Calculated properties

When MgMoO₄ (magnesium molybdate) in P-1, #2 (non-spin-polarized) is calculated with r2SCAN meta-GGA, the calculated direct gap Eg^dir is 2.99 eV. In the lab, MgMoO4 (C2/m) shows a band gap of 4.97 eV (single crystal, optical absorption edge).
We ran HSE06 hybrid DFT on CuZn2GaTe4 in I-4 and found that its calculated direct gap Eg^dir is 1.48 eV and its bandgap calculated with spin–orbit coupling (SOC) is 1.22 eV.
When RbNdS2 in R-3m is calculated with HSE06 hybrid DFT (remark: 4f levels left out), the calculated direct gap Eg^dir is 3.63 eV and the bandgap calculated with spin–orbit coupling (SOC) is 3.07 eV.
We ran HSE06 hybrid DFT on ErAsTe in Pnma, #62 (remark: 4f levels left out) and found that its calculated direct gap Eg^dir is 0.61 eV.
We ran r2SCAN+rVV10 on ZnCd₂MgTe₄ in I-4, #82 (non-spin-polarized) and found that its calculated direct gap Eg^dir is 1.75 eV.
We ran HSE06 hybrid DFT on AlGdF₆ in Fm-3m, #225 and found that its calculated direct gap Eg^dir is 9.37 eV and its bandgap calculated with spin–orbit coupling (SOC) is 9.09 eV.
We ran HSE06 hybrid DFT on AlGePo in R-3m and found that its calculated direct gap Eg^dir is 0.65 eV and its bandgap calculated with spin–orbit coupling (SOC) is 0.36 eV.
When beta-Ga2Se3 in Cc is calculated with HSE06 hybrid DFT, the calculated direct gap Eg^dir is 1.94 eV and the bandgap calculated with spin–orbit coupling (SOC) is 1.88 eV. Experimentally, it has a band gap of 1.98 eV (β, 300 K, electrical) and a band gap of 2.04 eV (β, 77 K, indirect, electroabsorption).
When arsenopyrite-type FeSbS is calculated with HSE06 hybrid DFT, the calculated direct gap Eg^dir is 1.67 eV and the bandgap calculated with spin–orbit coupling (SOC) is 1.29 eV.
We ran HSE06 hybrid DFT on BaNa₄Ge₂Si₁₀B₂O₃₀ in P-1, #2 and found that its calculated direct gap Eg^dir is 6.25 eV.
We ran r2SCANh on VCu₂CsSe₄ in Ama2, #40 and found that its calculated direct gap Eg^dir is 1.87 eV, its density ρ is 4.82 g/cm³ and its formation energy with respect to competing phases is -25 meV per atom.
When AlScMgO₄ in C2/m, #12 is calculated with HSE06 hybrid DFT, the calculated direct gap Eg^dir is 6.06 eV, the density ρ is 3.55 g/cm³ and the formation energy with respect to competing phases is 33 meV per atom.